## 2H-GeC, under biaxial strain of -1.5% in the (0001) plane
PBEsol+D3 results
calculated smallest direct gap: 3.439 eV

## V5Ru3 [P4/mmm]
PET-OMAD-S (machine-learned potential) results
formation energy: -0.30 eV per atom

## SnTe3 [P4/nmm], started as P4/nmm
rVV10 results
bulk modulus: 43 GPa

## Ta5VCoSb [Pmm2]
DFT-PBEsol results
volume: 16.5 Å³ per atom

## Zn3CdSn4As6Sb2 [P1]
HSEsol results
calculated smallest direct gap: 0.290 eV

## Sr2AlBiO6 [I4/m]
MS2 results
remark: doubtful
hole mass (harmonic mean over directions): 1.232 m_e

## Hf2NbSe2Te4 [P3m1], under biaxial strain of +1.5% in the (0001) plane
rev-vdW-DF2 results
volume: 27.4 Å³ per atom

## Ti2Nb3Ru5 [P4/mmm]
HISS results
volume: 14.9 Å³ per atom

## Cs2GeCl5Br [I4mm]
PET-MAD-S 1.6 (machine-learned potential) results
bulk modulus: 12 GPa

## Mn5Co6Ge [Immm], +2% uniaxial strain along [001]
DFT-PBEsol results
calculated band gap: 0.00 eV

## COS [R3m], under biaxial strain of -1% in the (10-10) plane
HSE06+D3 results
lattice constant c: 5.825 Å
density: 1.473 g/cm³
mean distance to the nearest neighbour: 1.290 Å
shortest distance from S to its first shell of neighbours: 1.546 Å
longest distance from S to its first shell of neighbours: 1.546 Å
expt.: unstrained COS (F0_2, R3m): a = 6.21, c = 5.87 Å (below 135 K)

## InAl2GaP3Sb [Ima2]
DFT-PBEsol results
formation energy: -0.28 eV per atom

## Lu3TiSn2N2 [P3m1]
DFT (r2SCAN) results
volume: 17.7 Å³ per atom

## RhCo6 [C2/m], under biaxial strain of +1% in the (001) plane
PBEsol+DMFT results
largest lasting moment of a d shell in the paramagnet: 0.912 μB
largest instantaneous moment of a d shell: 1.678 μB
mass enhancement of the quasiparticles: 2.456

## Nb5Se4 [I4/m], -1.5% axial strain in the [100] direction
DFT (r2SCAN) results
calculated band gap: 0.00 eV
expt.: unstrained Nb5Se4 (I4/m): band gap = 0 eV (a metal, no gap)

## BaNbS3 [Pm-3m], under biaxial strain of +1.5% in the (001) plane
HSE12s results
calculated band gap: 0.00 eV